| Crystal | Space group | Case | lab value | Theory | Result |
|---|---|---|---|---|---|
| SrHfCu8Ge2 | Cmmm | -0.8% biaxial strain in the (010) plane | - | DFT-PBEsol | unit cell dimension a 4.899 angstrom; lattice constant b 8.717 angstrom; c-axis lattice parameter 8.129 angstrom; calculated density 8.798 g cm⁻³; mean nearest-neighbour distance 2.525 angstrom; shortest center-to-vertex distance in the Sr coordination polyhedron 2.863 angstrom |
| Te$_{2}$Zr | P$\bar{3}$m1 | +2% biaxial strain in the (0001) plane | unstrained Te2Zr (P-3m1): density 6.38 g/cm³; unstrained Te2Zr (octahedral coordination, P-3m1): a = 3.95, c = 6.63 Å | PBE+D3(BJ) | unit cell dimension a 3.941 angstrom; c-axis lattice parameter 6.457 angstrom; calculated density 6.623 g cm⁻³; mean nearest-neighbour distance 2.893 angstrom; shortest center-to-vertex distance in the Te coordination polyhedron 2.893 angstrom; longest Te–neighbour distance in the first coordination sphere 2.893 angstrom |
| 1T-HfSe$_{2}$ | - | - | a = 3.748, c = 6.159 Å (octahedral coordination), density 7.46 g/cm³ | PBE+D3(BJ) | unit cell dimension a 3.716 angstrom; c-axis lattice parameter 6.066 angstrom; calculated density 7.703 g cm⁻³; mean nearest-neighbour distance 2.669 angstrom; smallest separation between any hafnium atom and another atom 2.669 angstrom |
| GePd$_{4}$Si | P$\bar{6}$m2 | - | - | DFT-PBE | unit cell dimension a 4.254 angstrom; c-axis lattice parameter 5.699 angstrom; calculated density 9.788 g cm⁻³; mean nearest-neighbour distance 2.572 angstrom |
| BeGa | P$\bar{6}$m2 | at 8 GPa | - | DFT (LDA) | unit cell dimension a 2.719 angstrom; c-axis lattice parameter 3.635 angstrom; calculated density 5.619 g cm⁻³; mean nearest-neighbour distance 2.402 angstrom; average Ga-site bond length (12 nearest neighbors) 2.560 angstrom |
| As$_{3}$Bi$_{2}$Br$_{3}$Sb$_{2}$ | Cm | -3.6% uniaxial strain along [010] | - | PBE+D3(BJ) | unit cell dimension a 15.47 angstrom; lattice constant b 3.907 angstrom; c-axis lattice parameter 9.263 angstrom; calculated density 6.680 g cm⁻³; mean nearest-neighbour distance 2.746 angstrom; shortest center-to-vertex distance in the Bi coordination polyhedron 2.770 angstrom |
| C$_{3}$GeSn$_{4}$ | P3m1 | -0.75% uniaxial strain along [0001] | - | rev-vdW-DF2 | unit cell dimension a 3.731 angstrom; c-axis lattice parameter 12.60 angstrom; calculated density 6.379 g cm⁻³; mean nearest-neighbour distance 2.254 angstrom; shortest center-to-vertex distance in the Ge coordination polyhedron 2.527 angstrom; longest Ge–neighbour distance in the first coordination sphere 2.648 angstrom |
| NbCrN2 | P4/mmm | - | - | DFT-PBEsol | unit cell dimension a 3.024 angstrom; c-axis lattice parameter 4.225 angstrom; calculated density 7.432 g cm⁻³; mean nearest-neighbour distance 2.113 angstrom; shortest center-to-vertex distance in the Nb coordination polyhedron 2.113 angstrom; longest Nb–neighbour distance in the first coordination sphere 2.138 angstrom |
| C$_{3}$Hf$_{2}$N$_{3}$Zr$_{4}$ | C2/m | - | - | DFT-PBE | unit cell dimension a 10.37 angstrom; lattice constant b 4.629 angstrom; c-axis lattice parameter 6.563 angstrom; calculated density 8.889 g cm⁻³; mean nearest-neighbour distance 2.289 angstrom; lattice parameter β (conventional cell) 108.4 ° |
| O$_{5}$Sc$_{2}$Zn$_{2}$ | P6$_{3}$/mmc | -0.75% biaxial strain in the (11-20) plane | - | DFT-PBE | unit cell dimension a 3.357 angstrom; c-axis lattice parameter 22.95 angstrom; calculated density 4.425 g cm⁻³; mean nearest-neighbour distance 2.006 angstrom; shortest center-to-vertex distance in the Zn coordination polyhedron 1.979 angstrom; longest Zn–neighbour distance in the first coordination sphere 2.046 angstrom |
| Pt$_{2}$Se$_{4}$Te$_{2}$V | P$\bar{3}$m1 | +1% biaxial strain in the (0001) plane | - | PBE+D3(BJ) | unit cell dimension a 3.848 angstrom; c-axis lattice parameter 15.28 angstrom; calculated density 8.580 g cm⁻³; mean nearest-neighbour distance 2.589 angstrom; shortest center-to-vertex distance in the Te coordination polyhedron 2.624 angstrom; longest Te–neighbour distance in the first coordination sphere 2.624 angstrom |
| BrCl$_{3}$Li$_{4}$ | R$\bar{3}$m | at 4 GPa | - | DFT-PBE | unit cell dimension a 3.586 angstrom; c-axis lattice parameter 35.06 angstrom; calculated density 2.731 g cm⁻³; mean nearest-neighbour distance 2.522 angstrom; shortest center-to-vertex distance in the Li coordination polyhedron 2.508 angstrom; longest Li–neighbour distance in the first coordination sphere 2.610 angstrom |
| hexagonal close-packed Mg | - | -1% biaxial strain in the (0001) plane | unstrained Mg (P63/mmc): density 1.74 g/cm³ (cast); unstrained Mg (cph, P63/mmc): a = 3.21, c = 5.21 Å | DFT-PBEsol | unit cell dimension a 3.156 angstrom; c-axis lattice parameter 5.134 angstrom; calculated density 1.823 g cm⁻³; mean nearest-neighbour distance 3.148 angstrom; shortest center-to-vertex distance in the Mg coordination polyhedron 3.148 angstrom; longest Mg–neighbour distance in the first coordination sphere 3.156 angstrom |
| Cu$_{17}$Fe$_{4}$Pd$_{7}$ | P4/mmm | - | - | DFT-PBE | unit cell dimension a 3.713 angstrom; c-axis lattice parameter 26.23 angstrom |
| 51R-CSi | - | +0.8% biaxial strain in the (0001) plane | unstrained CSi (51R, R3m): a = 3.08, c = 129 Å, density 3.218 g/cm³ (300 K) | DFT-PBE | unit cell dimension a 3.119 angstrom; c-axis lattice parameter 128.9 angstrom; calculated density 3.126 g cm⁻³; mean nearest-neighbour distance 1.902 angstrom; shortest center-to-vertex distance in the Si coordination polyhedron 1.899 angstrom; longest Si–neighbour distance in the first coordination sphere 1.908 angstrom |
| HfNb$_{2}$O$_{8}$Zr | P2/m | - | - | DFT-PBE | unit cell dimension a 6.183 angstrom; lattice constant b 3.570 angstrom; c-axis lattice parameter 6.197 angstrom; calculated density 7.510 g cm⁻³; mean nearest-neighbour distance 2.175 angstrom; lattice parameter β (conventional cell) 109.4 ° |
| n = 2 Ruddlesden–Popper O$_{7}$Sr$_{3}$Ti$_{2}$ | - | - | a = 3.898, c = 20.341 Å (powder, 300 K, X-ray diffraction) | DFT-PBE | unit cell dimension a 3.938 angstrom; c-axis lattice parameter 20.50 angstrom; calculated density 4.916 g cm⁻³; mean nearest-neighbour distance 2.128 angstrom |
| AlGaP$_{2}$ | P3m1 | - | - | DFT-PBEsol | unit cell dimension a 3.847 angstrom; c-axis lattice parameter 19.00 angstrom; calculated density 3.245 g cm⁻³; mean nearest-neighbour distance 2.359 angstrom |
| HfN$_{2}$Zr | C2/m | -1.5% uniaxial strain along [001] | - | DFT-PBE | unit cell dimension a 12.24 angstrom; lattice constant b 3.189 angstrom; c-axis lattice parameter 5.420 angstrom; calculated density 10.43 g cm⁻³; mean nearest-neighbour distance 2.259 angstrom; shortest center-to-vertex distance in the N coordination polyhedron 2.250 angstrom |
| BaSrNiO3 | C2/c | - | - | PBE+U | unit cell dimension a 5.707 angstrom; lattice constant b 11.32 angstrom; c-axis lattice parameter 12.27 angstrom; lattice parameter β (conventional cell) 94.80 ° |
| AgNi$_{5}$Sn$_{2}$ | Amm2 | at 5 GPa | - | DFT-PBEsol | unit cell dimension a 4.265 angstrom; lattice constant b 5.394 angstrom; c-axis lattice parameter 9.018 angstrom; calculated density 10.23 g cm⁻³; mean nearest-neighbour distance 2.548 angstrom; average Ag-site bond length (12 nearest neighbors) 2.650 angstrom |
| Pd2GeSi | P21 | +1.2% biaxial strain in the (001) plane | - | DFT-PBEsol | unit cell dimension a 5.023 angstrom; lattice constant b 4.775 angstrom; c-axis lattice parameter 5.008 angstrom; calculated density 8.730 g cm⁻³; mean nearest-neighbour distance 2.500 angstrom; shortest center-to-vertex distance in the Pd coordination polyhedron 2.444 angstrom |
| Al3InP4 | Amm2 | - | - | DFT-PBE | unit cell dimension a 3.970 angstrom; lattice constant b 7.943 angstrom; c-axis lattice parameter 11.22 angstrom; calculated density 2.999 g cm⁻³; mean nearest-neighbour distance 2.402 angstrom; shortest center-to-vertex distance in the P coordination polyhedron 2.361 angstrom |
| NbS$_{3}$Se$_{3}$Sn$_{2}$ | P3m1 | at 0.5 GPa | - | rev-vdW-DF2 | unit cell dimension a 3.642 angstrom; c-axis lattice parameter 17.77 angstrom; calculated density 5.395 g cm⁻³; mean nearest-neighbour distance 2.613 angstrom; average Nb-site bond length (6 nearest neighbors) 2.639 angstrom |